r2SCAN+SOC run on pyrite-type SiO2 (space group Pa-3) finished: calculated smallest valence-to-conduction band gap at the same k-point = 5.367 eV [lab value: SiO2 (P42/mnm): optical gap = 8.75 eV (single crystal, 290 K, optical absorption threshold)]
HSE run on Pb2Sn2MgSe5 (space group R3m) finished: calculated smallest valence-to-conduction band gap at the same k-point = 0.422 eV
HSE run on CaPdO3 (space group P6_3mc), constrained to the CaNiO3 lattice (remark: doubtful) finished: calculated smallest valence-to-conduction band gap at the same k-point = 3.397 eV, hole effective mass (harmonic mean over directions) = 3.647 m₀
r²SCAN run on Ba2CdSeO6 (space group Fm-3m) finished: calculated smallest valence-to-conduction band gap at the same k-point = 0.498 eV
r2SCAN+D3(BJ) run on S2As2O9 (space group P2_1/c) finished: calculated smallest valence-to-conduction band gap at the same k-point = 4.948 eV
r2SCAN50 run on BaTl2MoWO8 (space group R3m) finished: calculated smallest valence-to-conduction band gap at the same k-point = 7.801 eV
HSE06+D3 run on CI4 (space group I-42m) finished: calculated smallest valence-to-conduction band gap at the same k-point = 2.167 eV, hole effective mass (harmonic mean over directions) = 1.314 m₀, median optical transition energy E_med = 8.041 eV
HSE run on AgCuIn2Se4 (space group I-42m) finished: calculated smallest valence-to-conduction band gap at the same k-point = 0.624 eV [lab value: AgCuIn2Se4 (alloy, I-42d): band gap = 1.09 eV (film, 300 K, optical transmission)]
r2SCAN0 run on Zn2Sn2P3Sb (space group C2) finished: calculated smallest valence-to-conduction band gap at the same k-point = 1.814 eV
GGA-PBEsol run on GaIn3AlN5 (space group R3m), constrained to the ScIn3AlN5 lattice (remark: doubtful: the gap is so narrow that the bands may be crossed or inverted) finished: calculated smallest valence-to-conduction band gap at the same k-point = 0.089 eV
GGA-PBEsol run on GaAl4BP6 (space group P3m1), constrained to the GaAl4BAs6 lattice finished: calculated smallest valence-to-conduction band gap at the same k-point = 0.654 eV
HSE run on Na2MgCl2Br2 (space group Cmmm) finished: calculated smallest valence-to-conduction band gap at the same k-point = 5.850 eV
HSEsol run on NaLaTi2O6 (space group P4/mmm), +1.6% axial strain in the [110] direction finished: calculated smallest valence-to-conduction band gap at the same k-point = 3.550 eV
HSE06+D3(BJ) run on IBrCl2 (space group P-1) finished: calculated smallest valence-to-conduction band gap at the same k-point = 2.554 eV, hole effective mass (harmonic mean over directions) = 2.134 m₀, Hill-averaged shear modulus GH = 5.90 GPa, E_VRH = 14.96 GPa, Hill-averaged Poisson ratio = 0.268
DFT-LDA run on C2H6Cl2SO (space group P2_1), P = 4 GPa finished: calculated smallest valence-to-conduction band gap at the same k-point = 2.437 eV
MS0 run on Ca2AuO2Cl (space group R-3m), (0001) in-plane biaxial strain of +2%, no out-of-plane cell relaxation finished: calculated smallest valence-to-conduction band gap at the same k-point = 3.088 eV
GGA-PBEsol run on Ag3PO4 (space group P-43n), (001) in-plane biaxial strain of +2.25%, no out-of-plane cell relaxation (remark: doubtful: the gap is so narrow that the bands may be crossed or inverted) finished: calculated smallest valence-to-conduction band gap at the same k-point = 0.150 eV
LDA (VWN) run on Na2ZrSeO6 (space group R-3), biaxial ε∥ = +2%, (0001) plane finished: calculated smallest valence-to-conduction band gap at the same k-point = 1.848 eV
GW (G0W0 from HSE06) run on Ti3Pt4Bi4 (space group I-42m), (100) in-plane biaxial strain of +2%, no out-of-plane cell relaxation finished: calculated smallest valence-to-conduction band gap at the same k-point = 1.208 eV
HSE06+D3(BJ) run on C50H60N4S2 (space group P-1) finished: calculated smallest valence-to-conduction band gap at the same k-point = 1.048 eV
M06-SX run on Hf3PtSe8 (space group P1), (001) in-plane biaxial strain of -3%, no out-of-plane cell relaxation finished: calculated smallest valence-to-conduction band gap at the same k-point = 1.232 eV
RS-DDH run on RbBaTeF (space group P4/nmm) finished: calculated smallest valence-to-conduction band gap at the same k-point = 3.131 eV
PBE0 run on Cu2In2S3Te (space group C2) finished: calculated smallest valence-to-conduction band gap at the same k-point = 1.796 eV
HSE run on zinc-blende BeS, biaxial ε∥ = +1%, (001) plane finished: calculated smallest valence-to-conduction band gap at the same k-point = 6.783 eV, hole effective mass (harmonic mean over directions) = 0.483 m₀, ΔE vs. the undeformed cell = 1.534 meV per atom, average of the two in-plane principal stresses (tension taken as positive) = 1.759 GPa
rev-vdW-DF2 run on CaPb2Br6 (space group R-3m) finished: calculated smallest valence-to-conduction band gap at the same k-point = 2.578 eV
GGA-PBEsol run on LiIn3P2Te2 (space group P-4m2) finished: calculated smallest valence-to-conduction band gap at the same k-point = 0.692 eV
GGA-PBEsol run on Cs2AuBi (space group Cmcm) finished: calculated smallest valence-to-conduction band gap at the same k-point = 0.891 eV
HISS+SOC run on C2H4N2Te2 (space group P2_1/c) finished: calculated smallest valence-to-conduction band gap at the same k-point = 2.055 eV
evGW0@r2SCAN run on Sc2VAsO8 (space group Amm2), biaxial ε∥ = +1.5%, (001) plane finished: calculated smallest valence-to-conduction band gap at the same k-point = 6.325 eV, median optical transition energy E_med = 10.86 eV
DD-RSH-CAM run on Ba2SBr2 (space group R-3m) finished: calculated smallest valence-to-conduction band gap at the same k-point = 5.603 eV
r²SCAN run on Ca2TiO4 (space group P4_122), +1.5% axial strain in the [001] direction finished: calculated smallest valence-to-conduction band gap at the same k-point = 3.677 eV
HSE06+D3 run on Hf2PtSe3Te3 (space group Cm), +1.6% axial strain in the [100] direction finished: calculated smallest valence-to-conduction band gap at the same k-point = 0.908 eV, ΔE vs. the undeformed cell = 0.283 meV per atom, axial stress under uniaxial loading (tensile positive) = 0.270 GPa